First-principles data

When WReTe4 in Cmm2 is calculated with r²SCAN+rVV10, the volume per atom is 27 Å³ per atom.

We ran SevenNet-l3i5 (machine-learned potential) on orthorhombic cadmium tin diarsenide in Pmn2<sub>1</sub>, no. 31 and found that its volume per atom is 30 Å³ per atom.

We ran PBEsol on monoclinic Au<sub>8</sub>Zn<sub>2</sub>Mg in C2/m, no. 12 and found that its volume per atom is 16 Å³ per atom.

When monoclinic Mn<sub>4</sub>HgS<sub>4</sub>Te in Cm, no. 8 is calculated with MACE-MPA-0 (machine-learned potential), the volume per atom is 25 Å³ per atom.

We ran r2SCAN on orthorhombic RhSn in Pnma, no. 62 (biaxially strained by +1.2% in the (100) plane) and found that its volume per atom is 19 Å³ per atom. In the lab, unstrained RhSn (P213) shows a volume of 16.90 Å³/atom (diffraction).

We ran SevenNet-0 (machine-learned potential) on tetragonal V<sub>7</sub>Mo in P4/mmm, no. 123 and found that its volume per atom is 14 Å³ per atom.

We ran PBEsol on tetragonal ordered SrS<sub>0.5</sub>Te<sub>0.5</sub> in P4/nmm, no. 129 and found that its volume per atom is 35 Å³ per atom.

When HgTe in Pnma is calculated with rev-vdW-DF2, the volume per atom is 33 Å³ per atom. Experimentally, HgTe (F-43m) has a volume of 33.85 Å³/atom (diffraction).

We ran PBEsol on orthorhombic Y<sub>4</sub>Sb<sub>3</sub>Bi in Fmmm, no. 69 and found that its volume per atom is 29 Å³ per atom.

When rhombohedral Pb<sub>3</sub>SnSe<sub>4</sub> in R-3m, no. 166 is calculated with GFN1-xTB (tight binding), the volume per atom is 25 Å³ per atom.

When trigonal Ti<sub>3</sub>Rh<sub>2</sub>Cu in P-3m1, no. 164 is calculated with r2SCAN, the volume per atom is 15 Å³ per atom.

When monoclinic Pd<sub>3</sub>Si<sub>4</sub> in C2/m, no. 12 (biaxially strained by +1% in the (001) plane) is calculated with PBEsol, the volume per atom is 16 Å³ per atom.